First-principles data

1. TiSi3O8 (Cmmm): DFT (r2SCAN) lowest zone-center optical phonon frequency (negative if imaginary) 156.5 1/cm, orientation-averaged phonon thermal conductivity at 300 K 25.74 W/(m K), mean κ_lat of the monoisotopic crystal at T = 300 K 26.00 W/(m K)
2. Sr4GeTeI2 (P2/m), -3% uniaxial strain along [100]: DFT-PBEsol lowest zone-center optical phonon frequency (negative if imaginary) 40.95 1/cm
3. AlBN2 (Cm), -0.75% biaxial strain in the (001) plane: rev-vdW-DF2 lowest zone-center optical phonon frequency (negative if imaginary) 239.4 1/cm, orientation-averaged phonon thermal conductivity at 300 K 197.6 W/(m K), mean κ_lat of the monoisotopic crystal at T = 300 K 203.9 W/(m K)
4. ordered Na0.5Rb0.5O (#44): DFT-PBEsol lowest zone-center optical phonon frequency (negative if imaginary) 117.9 1/cm, average ε_∞ 2.614, n_avg (long-wavelength limit, mean over directions) 1.617
5. ZnSiN2 (#166): DFT-PBEsol lowest zone-center optical phonon frequency (negative if imaginary) 95.11 1/cm, average ε_∞ 6.752, n_avg (long-wavelength limit, mean over directions) 2.598, birefringence Δn (n_e − n_o) 0.158; vs experiment: ZnSiN2 (Pna21): refractive index = 2.179 (film, at 676.4 nm, in the basal plane, TE min guided mode, assumed to be n_x)
6. InAgRb2Cl6 double perovskite (#225): DFT (r2SCAN) lowest zone-center optical phonon frequency (negative if imaginary) -40.72 1/cm, average ε_∞ 3.264, n_avg (long-wavelength limit, mean over directions) 1.806, birefringence Δn (n_e − n_o) 0.000
7. MgCd2ZnSe4 (R3m): DFT (r2SCAN) lowest zone-center optical phonon frequency (negative if imaginary) 29.39 1/cm
8. Au6Rb2Se3S (#8): DFT-PBEsol lowest zone-center optical phonon frequency (negative if imaginary) 21.72 1/cm, average ε_∞ 7.276, n_avg (long-wavelength limit, mean over directions) 2.697
9. K2CsAsO4 (#121), at 5 GPa: r2SCAN+D4 lowest zone-center optical phonon frequency (negative if imaginary) 53.00 1/cm, average ε_∞ 2.687, n_avg (long-wavelength limit, mean over directions) 1.639, birefringence Δn (n_e − n_o) -0.002
10. Hg2Ge2P3Sb (#5): PET-OMat-S+D3(BJ) (machine-learned potential) lowest zone-center optical phonon frequency (negative if imaginary) 32.18 1/cm
11. Ga5InSb6 (#156), under biaxial strain of -3% in the (10-10) plane, other dimensions fixed: PET-OMat-S (machine-learned potential) lowest zone-center optical phonon frequency (negative if imaginary) 22.96 1/cm
12. InZr2B2 (#65): hybrid DFT (HSE06) lowest zone-center optical phonon frequency (negative if imaginary) 114.8 1/cm
13. ordered Sr0.5Ba0.5O2 (#12): r2SCAN+D3(BJ)-ATM lowest zone-center optical phonon frequency (negative if imaginary) 87.30 1/cm, average ε_∞ 3.263, n_avg (long-wavelength limit, mean over directions) 1.806
14. PtCl3I (#12), ε_biax = +1.2% in the (001) plane: rVV10 lowest zone-center optical phonon frequency (negative if imaginary) 50.67 1/cm
15. ordered Cs0.25Rb0.75I2 (#8): DFT (r2SCAN) lowest zone-center optical phonon frequency (negative if imaginary) 13.90 1/cm, average ε_∞ 4.315, n_avg (long-wavelength limit, mean over directions) 2.077
16. Ga2CuZr (#129): DFT-PBEsol lowest zone-center optical phonon frequency (negative if imaginary) 71.44 1/cm
17. ordered CaAs0.25P2.75 (#1): DFT-PBEsol lowest zone-center optical phonon frequency (negative if imaginary) 54.49 1/cm
18. Sr2TeI2 (#164), under biaxial strain of +2% in the (0001) plane, other dimensions fixed: rVV10 lowest zone-center optical phonon frequency (negative if imaginary) 42.71 1/cm
19. chalcopyrite MgGeP2, strained +2.25% in shear between [100] and [001]: DFT-PBEsol lowest zone-center optical phonon frequency (negative if imaginary) 99.17 1/cm
20. Au2MgO4 (#88): DFT-PBEsol lowest zone-center optical phonon frequency (negative if imaginary) -58.88 1/cm, average ε_∞ 7.387, n_avg (long-wavelength limit, mean over directions) 2.718
21. rhombohedral Bi: DFT (LDA) lowest zone-center optical phonon frequency (negative if imaginary) 63.18 1/cm
22. AgAu2Mg3 (#123): DFT-PBEsol lowest zone-center optical phonon frequency (negative if imaginary) 61.12 1/cm, ab-plane electron-phonon resistivity at 300 K 5.904 micro-ohm cm, phonon resistivity ρ_ph parallel to c at T = 300 K 6.386 micro-ohm cm, electron-phonon mass enhancement parameter λ 0.327, mean free path l_e of conduction electrons at 300 K 16.85 nm
23. IrBa2H5 (#107): SOGGA lowest zone-center optical phonon frequency (negative if imaginary) 85.44 1/cm
24. Li2O (#62), +0.5% [010] uniaxial strain: r2SCAN+D4 lowest zone-center optical phonon frequency (negative if imaginary) 160.3 1/cm, average ε_∞ 2.865, n_avg (long-wavelength limit, mean over directions) 1.693; vs experiment: unstrained Li2O (Fm-3m): electronic permittivity = 2.68 (infrared reflectivity); unstrained Li2O (cubic, Fm-3m): refractive index = 1.644 (at 589 nm, 298 K)